DFT results

Q: What does GW (G₀W₀@PBE) give for GaAl₂N₃ in P3m1?
A: The calculated min. direct gap is 4.196 eV.
Experiment gives GaAl2N3 (alloy, P63mc) a band gap of 4.87 eV (film, optical transmittance and reflectance).

Task: estimate the PBEsol result for LaBa₂NbO₆ in P4/mmm.
Answer: average volume per atom 16.4 Å³/atom
As measured, LaBa2NbO6 (C2/m) has a volume of 15.61 Å³/atom (300 K, diffraction).

Q: What does PBEsol give for HfZrNi₂Si₄ in Pm (-0.75% biaxial strain in the (001) plane)?
A: The calculated energy band gap is 0.00 eV.

Task: estimate the LDA result for O1-nickel dioxide in P-3m1 (+1% biaxial strain in the (0001) plane).
Answer: elastic strain energy 2.636 meV/atom and average in-plane stress (σxx + σyy)/2 (tensile > 0) 4.691 GPa

Task: estimate the LDA result for GaAs (gallium arsenide).
Answer: bulk modulus 75 GPa
When GaAs (F-43m) is measured, the bulk modulus is 75 GPa (cubic).

Task: estimate the HSE03 result for InSb₃Se₃Te₃ in Cm.
Answer: calculated min. direct gap 0.751 eV

Q: What does PBE+SOC give for Sn₅C₃ in P-43m?
A: The calculated energy band gap is 0.00 eV.

Task: estimate the SevenNet-0 (machine-learned potential) result for ZrWC in P3m1.
Answer: lowest optical-branch frequency at the BZ center (negative for an imaginary mode) 127.7 cm^-1

Q: What does r2SCAN+D3(BJ)-ATM give for TiSiC2 in R3m (-1.6% uniaxial strain along [0001])?
A: The average volume per atom is 11.5 Å³/atom.

Q: What does r2SCAN give for SiO2 in C2221 (-4.5% biaxial strain in the (100) plane, other dimensions held)?
A: The electron effective mass is 0.53 mₑ.
As measured, SiO2 (amorphous) has an electron mass of 0.5 m_e (film, tunnelling effective mass, thermally grown thin oxide, Fowler-Nordheim tunnelling).

Q: What does rev-vdW-DF2 give for SnGe₄STe₄ in R3m?
A: The average volume per atom is 27.0 Å³/atom.

Q: What does PBE give for a sheet of WMoS2Se2 (+1.6% biaxial strain in its plane)?
A: The ⟨dNN⟩ is 2.465 Å, the vertical distance between the top and bottom atoms is 3.414 Å, the shortest Se–neighbor distance in the first coordination shell is 2.547 Å and the distance from Se to its farthest first-shell neighbor is 2.575 Å.